Calculated properties

LuHfTaO6 in Pc by HSE06 => magnetic moment per atom 0.00 Bohr magnetons per atom
NaCaLa4Pt6As6 in P-3m1, neutral La vacancy, La-rich by r2SCAN => formation enthalpy 5.54 eV
Mg₉Zn₃As₄Te₆ in #156 by HSE06 => theoretical minimum vertical gap between the valence and conduction bands 1.62 eV
Co₂Fe₃(BO₃)₅ in #15 by r²SCAN+U => atomic volume 8.9 Å^3/atom
MgIr₂O₆ in #150 by r2SCAN => modulus of rigidity (G) 115 GPa, Young's modulus 296 GPa
Tl₂PdSnSe₄ in #140, (110) face by r2SCAN => specific surface energy 0.16 J/m2
ThAgPO in #12 by r2SCAN => crystal density 8.85 g/cc, energy relative to competing phases 102 meV/atom, cohesion energy 5.72 eV per atom
NaPt8 in P-3m1 by PBEsol => crystal density 19.44 g/cc, energy relative to competing phases 55 meV/atom, total density of states (TDOS) at EF 1.33 per eV per atom
Zr₆Pd₂Hg in #139, (001) face by r2SCAN => specific surface energy 1.38 J/m2
BaCo₂Si₂ in #62 by r2SCAN => crystal density 5.05 g/cc, cohesion energy 4.39 eV per atom
NiSbAsO₄ in #26 by r²SCAN+U => crystal density 5.28 g/cc, energy relative to competing phases -9 meV/atom
Ba₃Al₁₂S₂₀ in #31, (010) face by r2SCAN => nitrogen adsorption energy calculated with the r²SCAN functional -0.43 eV
HgZnGe₂P₄ in #121, (110) face by r2SCAN => specific surface energy 0.70 J/m2
Ba₂MgTe₃ in #62 by r2SCAN => modulus of rigidity (G) 17 GPa, Young's modulus 44 GPa
Ca₉ReO₉ in #123 by r2SCAN => magnetic moment per atom 0.00 Bohr magnetons per atom
Be₂SnSiAs₄ in #82, (101) face by r2SCAN (remark: may be polar) => specific surface energy 1.02 J/m2
SiC in Ima2 by HSE06 => theoretical minimum vertical gap between the valence and conduction bands 2.65 eV, crystal density 3.21 g/cc, energy relative to competing phases 75 meV/atom; vs expt.: SiC (cubic, F-43m): smallest direct gap 6.0 eV (300 K); SiC (mixed 4H and 6H, P63mc): density 3.21 g/cm³ (ceramic, sintered with 1.5 wt% C added, about 0.6 wt% O in powder)
scheelite-type yttrium vanadate in #88 by PBEsol => magnetic moment per atom 0.00 Bohr magnetons per atom
modified spinel dimagnesium silicate, (121) face by r2SCAN => specific surface energy 1.74 J/m2
PtTlPb in #127 by r²SCAN+rVV10 => magnetic moment per atom 0.00 Bohr magnetons per atom
NdTaO₄ (neodymium orthotantalate) in #14 by HSE06 => atomic volume 13.2 Å^3/atom; vs expt.: NdTaO4 (C2/c): volume 13.12 Å³/atom (diffraction)
MnFe₄Co₆Si in #12 by r2SCAN => bulk elastic modulus 209 GPa
LiW₃O₉F in #9 by r2SCAN => crystal density 6.71 g/cc, energy relative to competing phases 22 meV/atom, cohesion energy 6.12 eV per atom; vs expt.: LiW3O9F (orthorhombic bronze): density 6.79 g/cm³ (X-ray density)
VRu₂Os₃ in #189 by r2SCAN => √⟨v_F²⟩ 3.76 10⁵ m/s, plasma frequency ωp along a 5.13 eV, b-axis plasma frequency 5.13 eV, Drude plasma frequency for E ∥ c 5.82 eV